DFT results

| crystal | symmetry | case | method | remark | result | experiment |
|---|---|---|---|---|---|---|
| U3As4 | I-43d | - | MS0 | - | density of states within about 0.4 eV of the Fermi energy 1.685 states/eV per atom; spin polarisation of the electronic states near the Fermi level 89.63 %; highest spin moment of any atom 1.948 μB | ordered moment = 1.85 μB (single crystal, for U, 4 K, magnetisation along the [111] easy axis) |
| vacancy-ordered double perovskite Rb₂PtCl₆ | - | biaxial ε_∥ = +1%, (001) plane | MS-PBEl | doubtful | directional harmonic mean hole mass ⟨1/m_h*⟩⁻¹ 2.821 mₑ | - |
| Bi2Se3S | Cm | - | HSE06+D3 | - | computed E_g 1.46 eV | - |
| Fe₆AlSi | #123 | - | PBEsol+SOC | - | magnetization M 1.66 μB per atom | Fe3Al0.5Si0.5 (alloy): saturation moment per atom = 1.38 μB (10 K, spontaneous magnetisation, vibrating sample magnetometer) |
| KAgPtF₆ | #149 | biaxial ε_∥ = -2%, (0001) plane | OFR2 | - | mean atomic volume 17.1 A^3/atom | - |
| BaLuCuFeO₅ | #99 | uniaxial strain ε = -0.75% along [110] | DFT (r2SCAN) | not the ground state | mean transverse normal strain 0.290 % | - |
| BaRh₃Pb₂ | #191 | - | DFT (r2SCAN) | - | mean atomic volume 22.3 A^3/atom | - |
| C₁₀H₁₀I₂CdN₆O₂ | #2 | - | DFT-LDA | - | directional harmonic mean hole mass ⟨1/m_h*⟩⁻¹ 0.853 mₑ | - |
| C10H12P2O4 | P-1 | at 1 GPa | HSE06+D3 | - | electron effective mass m* 1.38 mₑ | - |
| Tl₂SeCl₄Br₂ | #139 | +3% biaxial strain in (001), no Poisson relaxation | DSH | - | computed E_g^dir 4.069 eV | - |
| Ge₂MnTe₄ | #166 | - | r²SCAN+rVV10 | - | density of states within about 0.2 eV of the Fermi energy 0.417 states/eV per atom; spin polarisation of the electronic states near the Fermi level 59.35 %; highest spin moment of any atom 3.896 μB | - |
| CrNi₃ | #47 | - | MEAM (force field) | - | mean atomic volume 11.1 A^3/atom | - |
| IrCoNi₂Al₄ | #38 | - | DFT (r2SCAN) | - | density of states within about 0.2 eV of the Fermi energy 0.335 states/eV per atom; spin polarisation of the electronic states near the Fermi level -5.63 %; highest spin moment of any atom 0.947 μB | - |
| calcium ferrite-type CaAl₂O₄ | #62 | at 16 GPa | HSE06+BSE | - | n(589 nm) with excitonic effects 1.875 | CaAl2O4 (P21/c) at ambient pressure: refractive index = 1.643 (at 589 nm, single value) |
| Pb₂MgSe₃ | #71 | - | hybrid DFT (HSE06) | - | maximum first-shell bond length around selenium 3.163 angstrom | - |
| Ti₂SnP | #194 | - | DFT (r2SCAN) | - | density of states within about 0.2 eV of the Fermi energy 0.809 states/eV per atom | - |
| In6S7 | P21/m | +1.5% biaxial strain in the (001) plane | DFT (r2SCAN) | - | mean atomic volume 23.8 A^3/atom | unstrained In6S7 (P21/m): volume = 22.86 Å³/atom (diffraction) |
| Mg₂Cd₆S₅Se₃ | #156 | - | PET-OMat-S (machine-learned potential) | without LO-TO splitting | maximum zone-center phonon frequency (no LO-TO splitting) 357 cm⁻¹ | - |
| Co₃CuAg₄ | #156 | - | PBEsol+DMFT | - | maximum dynamically screened moment of a d shell in the paramagnetic state 1.511 μB; max. d-shell μ_inst 1.836 μB; m*/m_band 3.273 | - |
| Mo2As3 | C2/m | -1% uniaxial strain along [001] | DFT (r2SCAN) | - | mean atomic volume 17.3 A^3/atom | - |
| Sc₂Cu₆Ge | #12 | - | DFT (r2SCAN) | - | lattice parameter a 8.535 angstrom; lattice parameter b 5.253 angstrom; lattice parameter c 5.835 angstrom; crystal density 6.994 g/cm^3; mean distance to the closest neighbouring atom 2.446 angstrom; conventional unit-cell parameter β 99.18 degrees | - |
| UIrGa₅ | #123 | uniaxial strain ε = +1.5% along [100] | DFT (PBEsol) | without LO-TO splitting | maximum zone-center phonon frequency (no LO-TO splitting) 250 cm⁻¹ | - |
| Li9BiSb2 | Immm | -0.75% biaxial strain in the (001) plane | GLLB-SC | doubtful | electron effective mass m* 0.35 mₑ | - |
| Ga₅P₃As₂ | #5 | - | DFT-LDA | - | directional harmonic mean hole mass ⟨1/m_h*⟩⁻¹ 0.149 mₑ | - |
| WO₂ | #61 | - | WC | - | density of states within about 0.4 eV of the Fermi energy 0.351 states/eV per atom | - |
| Ru₇Ga₃ | #12 | - | PBEsol+DMFT | - | maximum dynamically screened moment of a d shell in the paramagnetic state 0.456 μB; max. d-shell μ_inst 1.667 μB; m*/m_band 1.390 | - |
| NbCo₃Al₂ | #123 | - | DFT (r2SCAN) | - | softest optical mode frequency at q = 0 (negative if unstable) 139.1 cm⁻¹ | - |
| MnVRh₁₀ | #44 | - | OFR2 | not the ground state; doubtful: it includes the strain energy of another functional's geometry | formation energy per atom -0.15 eV/atom | - |
| Pb2MgSi2O7 | P-421m | - | DFT (PBEsol) | - | bulk modulus B 78 GPa | - |
| Na₂Ba₂UO₂S₄ | #2 | biaxial ε_∥ = +1.5%, (001) plane | PET-OMat-S (machine-learned potential) | - | ΔE vs. the undeformed cell 1.882 meV/atom; mean in-plane stress σ_∥ (positive = tensile) 0.831 GPa | - |
| TaRhCoPt | #47 | uniaxial strain ε = -1% along [001] | DFT (r2SCAN) | - | density of states within about 0.2 eV of the Fermi energy 0.296 states/eV per atom; average Fermi velocity 3.929 10⁵ m/s; spin polarisation of the electronic states near the Fermi level -62.91 %; highest spin moment of any atom 1.206 μB; ΔE vs. the undeformed cell 1.310 meV/atom; axial stress under uniaxial loading (tensile positive) -2.919 GPa | - |
| Ba₅As₂OSe | #123 | - | MS1 | - | formation energy per atom -1.72 eV/atom | - |